At the PBE+D3(BJ) level, rock-salt SrS [Fm-3m] (+0.75% biaxial strain in the (001) plane) shows a V/N of 27 Å3/atom. When unstrained SrS (Fm-3m) is measured, the volume is 27.27 Å³/atom (diffraction).